DFT results

compound, symmetry, case, method, remark, result, experiment
Ca1 Ga1 Ge1, "P6_3/mmc, No. 194", -, r²SCAN, -, lattice constant a 4.184 Å; lattice constant c 17.529 Å, "a = 4.225, c = 17.315 Å (diffraction)"
Hf0.5Zr0.5O2 (polar orthorhombic Pca2₁) doped with Ca on 3.12% of the cation sublattice and charge-balanced by vacancies on 1.56% of O sites, -, "(001) layer biaxially strained by 0%, one Zr16Hf15CaO63 quasirandom cell, no configurational averaging", PBEsol, not checked against measurements, lattice constant a 5.245 Å; lattice constant b 5.039 Å; lattice constant c 5.076 Å, -
perovskite SrTiO3:Ba (3 Ba_Sr per 4 f.u.), -, "lowest arrangement found, (001) film at +3% biaxial strain, space group Pmm2, pseudocubic axes a ≤ b", LDA, not checked against measurements; for one orientation of the dopants, lattice constant a 4.042 Å; lattice constant b 4.042 Å; lattice constant c 3.838 Å; volume per formula unit 62.72 Å³; mean bond angle at the anions that join octahedra 170.8 degrees, -
"Y-doped polar orthorhombic (Pca2_1) HfO2 with Y on 6.25% of cation sites, compensating vacancies on 1.56% and uncompensated vacancies on 3.12% of the O sites", -, "σ = 0, single SQS configuration, Hf30Y2O61", r2SCAN+rVV10, not checked against measurements; an electronic state is unsure, lattice constant a 5.238 Å; lattice constant b 5.036 Å; lattice constant c 5.056 Å, -
Al, Fm-3m, -, r²SCAN, -, lattice constant a 3.986 Å, "a = 4.04 Å (fcc, 298 K)"
"TiO2/ZrO2 superlattice (rutile phase, (001) stacking)", -, "3/3 periodicity in cation planes, stress-free lattice of Amm2 symmetry, a ≤ b taken along the ideal rutile axes", LDA, not checked against measurements, lattice constant a 4.689 Å; lattice constant b 4.689 Å; lattice constant c 3.080 Å; volume per formula unit 33.86 Å³; largest deviation of a cell angle from 90° 0.5 degrees, -
180° DW on (11-20) in wurtzite-type Al0.500Sc0.250Y0.250N, -, "armchair inversion domain boundary, single random configuration of 240 sites", r2SCAN+rVV10, -, lattice constant a (of a single domain) 3.421 Å; lattice constant c (of a single domain) 5.069 Å, -
"Ca-doped layered hexagonal ZnO (4.17% of cation sites, layers held flat)", -, "σ = 0, single SQS configuration, Zn46Ca2O48", r2SCAN+rVV10, not checked against measurements, lattice constant a 3.433 Å; lattice constant c 4.458 Å, -
Ca3Ti2O7 in the Ruddlesden-Popper structure, -, "(001) film at 0% biaxial strain, space group Cmc21, the ideal Ruddlesden-Popper cell's axes a ≤ b", PBEsol, not checked against measurements, lattice constant a 3.827 Å; lattice constant b 3.827 Å; lattice constant c 19.253 Å; volume per formula unit 140.97 Å³; mean bond angle at the anions that join octahedra 155.8 degrees, -
polar orthorhombic (Pca21) HfO2 with Mg on 3.12% of the cation sites and compensating vacancies on 1.56% of the O sites, -, "(001) film at -2% biaxial strain, one quasi-random Hf31MgO63 cell", PBEsol, not checked against measurements, lattice constant a 5.116 Å; lattice constant b 4.915 Å; lattice constant c 5.122 Å, -
Hf0.5Zr0.5O2 (polar orthorhombic Pca2₁) doped with Mn on 3.12% of the cation sublattice and charge-balanced by vacancies on 1.56% of O sites, -, "σ = 0, single SQS configuration, Zr16Hf15MnO63", LDA, not checked against measurements, lattice constant a 5.191 Å; lattice constant b 4.994 Å; lattice constant c 5.026 Å, -
Be-doped wurtzite ZnO with Be on 50% of cation sites, -, "σ = 0, single SQS configuration, Zn24Be24O48", PBEsol, not checked against measurements, lattice constant a 2.963 Å; lattice constant c 4.791 Å, -
Gd-doped wurtzite AlN with Gd on 8.33% of cation sites, -, "(0001) layer biaxially strained by +3%, one Al44Gd4N48 quasirandom cell, no configurational averaging", r²SCAN, not checked against measurements, lattice constant a 3.268 Å; lattice constant c 4.936 Å, -
Lu-doped wurtzite Al0.83Sc0.17N with Lu on 4.17% of cation sites, -, "σ = 0, single SQS configuration, Al38Sc8Lu2N48", LDA, not checked against measurements, lattice constant a 3.186 Å; lattice constant c 4.976 Å, -
Zr2CuGe4, Cmcm, axes c < a < b, r²SCAN, -, lattice constant a 3.795 Å; lattice constant b 33.646 Å; lattice constant c 3.776 Å, -
zinc blende CdTe, "F-43m, No. 216", -, r²SCAN, -, lattice constant a 6.561 Å, "a = 6.482 Å (zincblende, 298 K)"